Within DFT-PBEsol, a (100) film of HfO2 (about 7 Å thick) is found to have a theoretical direct gap E_g,dir of 3.752 eV.
Within HSE06+D3(BJ), an ultrathin sheet of Cd1 I2 (R3m, rhombohedral) (number of layers: 1) is found to have a theoretical direct gap E_g,dir of 3.674 eV. Experiment gives Cd1 I2 (P63mc) a smallest direct gap of 3.8 eV (at an unstated temperature, by optical reflectivity, on a single crystal).
As1 O1 Y1 Zn1 (P4/nmm, tetragonal) was studied in HSE06@PBE, where its theoretical direct gap E_g,dir equals 1.929 eV. Experimentally, it has a band gap of 1.9 eV (optical).
Within hybrid DFT (HSE06), an ultrathin sheet of hexagonal GeSb2Te4 (R-3m, rhombohedral) (2L) is found to have a theoretical direct gap E_g,dir of 0.671 eV.
Within HSE06@PBE, the S2 Sn1 (001) surface (Fd-3m, cubic) (5.3 Å slab) is found to have a theoretical direct gap E_g,dir of 2.232 eV. In the lab, bulk S2 Sn1 (CdI2 type (C6), P-3m1) shows a smallest direct gap of 2.88 eV (direct transition, optical absorption).
pyrite-type RuTe2 was studied in PBE0@PBE (remark: doubtful: the step to a band edge, which was taken from another method's bands, may not hold here), where its theoretical direct gap E_g,dir equals 1.497 eV.
An ultrathin sheet of α-GeSe (Pnma, orthorhombic) (3L) was studied in rSCAN, where its theoretical direct gap E_g,dir equals 1.164 eV. Measurements on GeSe (Pnma) find a smallest direct gap of 1.52 eV (nanostructure, 4 layers, diffuse reflectance).
A thin film exposing the (010) face of O2 Zr1 (~8 Å thick) was studied in DFT-PBEsol, where its theoretical direct gap E_g,dir equals 2.153 eV.
the 2H-SiC (10-10) surface (P63mc, hexagonal) (H-terminated 5.3 Å slab) was studied in HSE06@PBE, where its theoretical direct gap E_g,dir equals 4.611 eV. When bulk SiC (3C, F-43m) is measured, the smallest direct gap is 5.8 eV (X5v-X1c critical point transition, assigned with band calculation, reflectivity).
Within DFT (LDA), a sheet of Sn3GeO4 (I4mm) (1 layer) is found to have a theoretical direct gap E_g,dir of 2.648 eV.
The (100) surface of YSc2InN4 (I-4m2) (9.3 Å film) was studied in PW91, where its theoretical direct gap E_g,dir equals 1.016 eV.
An ultrathin sheet of S3 Se3 Ti1 Zr2 (R3, rhombohedral) (number of layers: 1) was studied in DFT (LDA), where its theoretical direct gap E_g,dir equals 0.602 eV.
The (110) surface of Cd3Se2Te (Cmc21) (8.7 Å film) was studied in HSE06@PBE, where its theoretical direct gap E_g,dir equals 2.203 eV.
ordered Zr0.5Ti0.5O2 (Pmn21, orthorhombic) was studied in HSE03, where its theoretical direct gap E_g,dir equals 4.804 eV. In experiments on Zr0.5Ti0.5O2 (alloy, Pbcn), the band gap is 3.65 eV (diffuse reflectance at room temperature).
the In3 P2 Sb1 (010) surface (Imm2, orthorhombic) (19.4 Å slab) was studied in AM05, where its theoretical direct gap E_g,dir equals 0.478 eV.
Within hybrid DFT (HSE06), α-cristobalite SiO2 is found to have a theoretical direct gap E_g,dir of 7.423 eV. Experiment gives SiO2 (P42/mnm) an optical gap of 8.75 eV (single crystal, 290 K, optical absorption threshold).
the Nb1 O4 Y1 (001) surface (P2/c, monoclinic) (10.5 Å slab) was studied in HSE06@PBE, where its theoretical direct gap E_g,dir equals 5.625 eV. When bulk Nb1 O4 Y1 (C2/c) is measured, the optical gap is 4.3 eV (luminescence excitation spectrum).
Within HSEsol, θ-Al2O3 is found to have a theoretical direct gap E_g,dir of 6.423 eV. In the lab, Al2O3 (hR10, R-3c) shows a band gap of 8.7 eV (ceramic, >99% purity).
Within PBE0@PBE, the Al4 F3 N3 (100) surface (C2, monoclinic) (4.1 Å slab) is found to have a theoretical direct gap E_g,dir of 2.552 eV.
Within DFT (LDA), an ultrathin sheet of ordered Hf0.5Zr0.5Se2 (C2/m, monoclinic) (3L) is found to have a theoretical direct gap E_g,dir of 0.168 eV.
Within DFT (r2SCAN), the Cu1 Li1 S1 (101) surface (P42/mmc, tetragonal) (6.4 Å slab) is found to have a theoretical direct gap E_g,dir of 1.235 eV.
Within HSE06@PBE, O3 Pd1 Sr2 (Immm, orthorhombic) is found to have a theoretical direct gap E_g,dir of 2.299 eV.
An ultrathin sheet of CdI2-type PtO2 (3L) was studied in HSE06@PBE, where its theoretical direct gap E_g,dir equals 3.491 eV.
the wurtzite InN (11-20) surface (5.4 Å slab) was studied in B3LYP, where its theoretical direct gap E_g,dir equals 1.496 eV. In experiments on bulk InN (P63mc), the band gap is 0.7 eV (photoluminescence).